Calculated properties

compound, symmetry, system, experiment, theory, result
paradamite (HZn₂AsO₅), -, -, volume = 11.64 Å³/atom (diffraction), DFT (LDA), volume per atom 11 A^3/atom
2H-WS₂, #194, with +2.4% equibiaxial strain applied parallel to (0001), unstrained WS2 (P63/mmc): band gap = 1.35 eV (indirect), PBE+D3(BJ), calculated largest energy gap near the Fermi level 0.764 eV; calculated energy gap between occupied and unoccupied states 0.764 eV